DFT results

Calculations on RbKAgAs (P21/m) with r2SCAN+D3(BJ)-ATM yield a static dielectric constant of 10.1. With SG4, we obtain for MgZrIrGa (F-43m) (remark: doubtful) a static dielectric constant of 35.4. With DFT-PBEsol, we obtain for InGa5N6 (P31m) a static dielectric constant of 11.2. With DFT-PBEsol, we obtain for AcRhH6 (R-3m) a static dielectric constant of 22.9. With DFT-PBEsol, we obtain for K2BeO2 (I4/mmm) a static dielectric constant of 6.7. With DFT-r2SCAN, we obtain for LaBiInS4Cl (Cm) a static dielectric constant of 29.0. With DFT-PBEsol, we obtain for Al6AsN5 (P31m) a static dielectric constant of 11.5. Calculations on Ba2ZrPdO6 (Fm-3m) with DFT (LDA) (remark: doubtful) yield a static dielectric constant of 21.2. Calculations on Li2O (P42/mnm) with r2SCAN+D3(BJ)-ATM yield a static dielectric constant of 7.2. Experimentally, Li2O (Fm-3m) has a static permittivity of 8.06 (by infrared reflectivity, on a single crystal). With DFT-PBEsol, we obtain for Al6Si5 (R-3c) (remark: doubtful) a static dielectric constant of 47.2. With DFT-r2SCAN, we obtain for RbScTe2 (P63/mmc) (-0.8% biaxial strain in the (0001) plane) a static dielectric constant of 13.7. With DFT-PBEsol, we obtain for β-Y2Si2O7 (C2/m) (+2% biaxial strain in the (001) plane) a static dielectric constant of 9.5. Calculations on BaAlGaSe4 (Ama2) (-1.5% uniaxial strain along [001]) with DFT-r2SCAN yield a static dielectric constant of 8.7. With DFT-r2SCAN, we obtain for β-NaFeO2-type MgSiN2 a static dielectric constant of 8.3. In experiments on MgSiN2 (Pna21), the static permittivity is 9.5 (powder). Calculations on Ba2Mg2SeS3 (Pmm2) with DFT-r2SCAN yield a static dielectric constant of 13.1. Calculations on MgZn3S4 (P-4m2) with DFT-r2SCAN yield a static dielectric constant of 8.0. With DFT-r2SCAN, we obtain for KNa2POS3 (Cm) (+1.5% biaxial strain in the (001) plane) a static dielectric constant of 7.4. With DFT-r2SCAN, we obtain for K2Li2ZrSe4 (C2/m) (remark: doubtful) a static dielectric constant of 27.2. With DFT-r2SCAN, we obtain for Pb3O4 (Pbam) (+1.5% biaxial strain in the (100) plane, other dimensions held) a static dielectric constant of 23.3. When unstrained Pb3O4 (P42/mbc) is measured, the static permittivity is 20 (powder, 300 K, dielectric measurement). With DFT-r2SCAN, we obtain for CaNiF6 (R-3) (+3% uniaxial strain along [1-100]) a static dielectric constant of 5.6. With DFT-r2SCAN, we obtain for chalcopyrite MgSiP2 (+0.75% shear strain between [100] and [001]) a static dielectric constant of 10.1. Calculations on ZrRhBi (F-43m) (-2% biaxial strain in the (001) plane) with DFT-PBEsol yield a static dielectric constant of 24.8. With DFT-PBEsol, we obtain for Cs4Au2PBi (Amm2) (remark: doubtful) a static dielectric constant of 14.9. With DFT-r2SCAN, we obtain for Zn3Ga2Se6 (R3) (+2% uniaxial strain along [0001], other dimensions held) a static dielectric constant of 9.9.